Benchmark for PdSe (P42/mbc)

Volume
- calculated, BEEF-vdW: 21.14 Å³/atom
- calculated, DFT (LDA): 19.02 Å³/atom
- calculated, vdW-DF-cx: 19.78 Å³/atom
- calculated, DFT (PBEsol): 19.52 Å³/atom
- calculated, BLYP: 21.95 Å³/atom
- calculated, DFT (r2SCAN): 20.08 Å³/atom
- calculated, DFT (PBE): 20.52 Å³/atom
- calculated, revPBE: 20.96 Å³/atom
- calculated, LAK: 21.44 Å³/atom
- calculated, hybrid DFT (HSE06): 19.92 Å³/atom
- calculated, HSE06+D3: 19.07 Å³/atom
- calculated, AM05: 19.56 Å³/atom
- calculated, revPBE+D3: 19.44 Å³/atom
- calculated, PBE0: 19.92 Å³/atom
- expt.: 19.50 Å³/atom (153 K, diffraction)

Lattice constant c
- calculated, DFT (PBEsol): 7 Å
- calculated, revPBE+D3: 6.951 Å
- calculated, DFT (LDA): 6.934 Å
- calculated, RPBE: 7.191 Å
- calculated, hybrid DFT (HSE06): 7.069 Å
- calculated, vdW-DF3-opt2: 7.053 Å
- calculated, optB88-vdW: 7.108 Å
- calculated, LAK: 7.207 Å
- calculated, BEEF-vdW: 7.161 Å
- calculated, optB86b-vdW: 7.055 Å
- calculated, DFT (PBE): 7.114 Å
- calculated, HSEsol: 6.987 Å
- calculated, PBE0: 7.069 Å
- calculated, DFT (r2SCAN): 7.057 Å
- expt.: 6.998 Å
- expt.: 6.998 Å (153 K, diffraction)

Lattice constant a
- calculated, r2SCAN0: 11.6 Å
- calculated, r2SCAN+D4: 11.66 Å
- calculated, OFR2: 11.61 Å
- calculated, DFT (r2SCAN): 11.69 Å
- calculated, AM05: 11.57 Å
- calculated, DFT (PBEsol): 11.57 Å
- calculated, hybrid DFT (HSE06): 11.63 Å
- calculated, DFT (LDA): 11.47 Å
- calculated, r2SCAN-L: 11.77 Å
- calculated, DFT (PBE): 11.77 Å
- calculated, r2SCANh: 11.65 Å
- calculated, rev-vdW-DF2: 11.71 Å
- calculated, PBE0: 11.63 Å
- calculated, SCAN: 11.63 Å
- expt.: 11.565 Å (153 K, diffraction)
- expt.: 11.565 Å